First-principles data

Within r2SCAN+rVV10, Nb2SiTe4 (P-1, #2) is found to have a largest eigenvalue of κ_lat (r2SCAN, phonon BTE, T = 300 K) of 18.59 W m⁻¹ K⁻¹.

Al6O19P4 (C2, #5) was studied in PBE0, where its calculated Eg equals 7.59 eV.

GaSi4As (P212121, #19) was studied in r2SCANh, where its formation energy equals -0.07 eV per atom.

Within r2SCAN, CoFe3Sc2 (P4332, #212) is found to have a magnetic moment of 1.12 Bohr magnetons per atom.

In experiments on SnSe (Pnma), the formation enthalpy is -89.96 kJ/mol, or -0.4662 eV/atom. Within r2SCAN+rVV10, α-SnSe (Pnma) is found to have a formation energy of -0.47 eV per atom.

Within r2SCAN, the (110) face of In2Mg6N (P4/mmm, #123) is found to have a surface energy γ of 0.87 J/m^2.

CoThSb (F-43m, #216) (temperature: 300) was studied in r2SCAN, where its largest eigenvalue of κ_lat (r2SCAN, phonon BTE, T = 300 K) equals 4.26 W m⁻¹ K⁻¹, its mean κ_lat at room temperature with no phonon–isotope scattering (r2SCAN phonon BTE) equals 4.28 W m⁻¹ K⁻¹, its proportion of heat-carrying phonon scattering due to four-phonon interactions in an r2SCAN BTE calculation at room temperature equals 13.0 %, its r2SCAN BTE mean free path Λ50 at 50% thermal conductivity accumulation at room temperature equals 10.9 nm, its κ_lat along the a axis at room temperature from the phonon Boltzmann equation in r2SCAN equals 4.26 W m⁻¹ K⁻¹ and its phonon thermal conductivity along b at room temperature from r²SCAN Boltzmann transport calculations equals 4.26 W m⁻¹ K⁻¹.

ScSb3Te6 (R-3m, #166) was studied in HSE06+D3, where its magnetic moment equals 0.00 Bohr magnetons per atom.

The (112) face of Ga2Zn4NbTa (P4/mmm, #123) was studied in r2SCAN, where its work function equals 4.65 eV.

Ti2TcFe (Fm-3m) was studied in r2SCAN, where its maximum atomic magnetic moment μ_max equals 1.39 μB, its magnetization equals 0.10 T, its abs((N_↑ − N_↓)/(N_↑ + N_↓)) at EF equals 40 % and its energy gain of the FM state over the most stable alternative spin configuration equals 54 meV per magnetic atom.

Fe9O10 (P-1, #2) was studied in r2SCAN+U, with HSE06's ε∞, where its static εr equals 17.4.

Within r2SCAN+rVV10, the (11-21) face of Rh3Ge2Sb (P6/mmm, #191) (remark: perhaps lowered by a distortion) is found to have a surface energy γ of 1.28 J/m^2.

Within r2SCAN, Li3Pd4Be16Si (P-43m) (spin-orbit: if heavy) is found to have a ρ(300 K) for 8 nm × 8 nm wire (r2SCAN, SOC-corrected where applicable) of 46.6 μΩ cm.

Within r2SCAN, AcTaO4 (P21/c) is found to have a magnetic moment of 0.00 Bohr magnetons per atom.

TiHfGeO6 (P21/c, #14) was studied in r2SCAN, where its formation energy equals -2.96 eV per atom.

The (100) surface of LiSr4B3P6 (Im-3m) was studied in r2SCAN, where its ionisation energy equals 3.33 eV.

Within HSE06, on the structure from r2SCAN, V10K5O27F (Pm, #6) is found to have a high-frequency dielectric constant (HSE06) of 3.57.

Within r2SCAN, SnGa2InO6 (Pnnm, #58) is found to have a spectral width of the transparent region above the lowest plasmon frequency of 0.00 eV, a bandwidth of hyperbolic dispersion of 0.75 eV, a metric chroma (C*) of 39, a CIE L* of 29, a CIELAB a* of 39 and a b* value of 4.

Within r2SCAN, scheelite-type HfSiO4 (I41/a, #88) is found to have a magnetic moment of 0.00 Bohr magnetons per atom.

Within HSE06, CaCuPt2O6 (Cmmm) (temperature: 300) (remark: without scattering by spins) is found to have a κph at room temperature along the most thermally conductive direction, from the BTE at the HSE06 level of 70.06 W m⁻¹ K⁻¹, an isotropic average of κl at room temperature in the absence of isotopic disorder (HSE06 Boltzmann transport calculation) of 46.58 W m⁻¹ K⁻¹, a HSE06 lattice thermal conductivity in the a direction at room temperature from the phonon BTE of 37.87 W m⁻¹ K⁻¹, a b-axis lattice thermal conductivity at room temperature (HSE06, phonon BTE) of 28.94 W m⁻¹ K⁻¹ and a BTE-predicted c-direction phonon thermal conductivity κph at room temperature in HSE06 of 70.06 W m⁻¹ K⁻¹.

Within r2SCAN, Al2BiYO6 (R3, #146) is found to have a formation energy of -2.92 eV per atom.

Hf3S4 (Amm2, #38) was studied in r2SCAN, where its theoretical density equals 8.20 g/cm3, its E_coh per atom equals 6.12 eV per atom and its density of states at the Fermi level equals 0.306 per eV per atom.

Within Boltzmann equation in r2SCAN, AuAlO2 (R-3m) (temperature: 300) is found to have a BTE-calculated mean phonon thermal conductivity κph at room temperature using the r²SCAN functional of 38.66 W m⁻¹ K⁻¹, a lattice contribution to the thermal conductivity along the least conducting axis at room temperature, calculated by solving the BTE with the r²SCAN functional of 34.98 W m⁻¹ K⁻¹, a ratio of κL in the most conductive direction to that in the least conductive at room temperature (Boltzmann transport, r²SCAN) of 1.16, an average frequency-normalised phonon linewidth at room temperature (Boltzmann transport, r2SCAN) of 0.79 % and a coherence fraction κC/(κP + κC) at room temperature from r2SCAN BTE calculations of 0.39 %.

InZr6Sb (Pm-3, #200) was studied in r2SCAN, where its magnetic moment equals 0.23 Bohr magnetons per atom.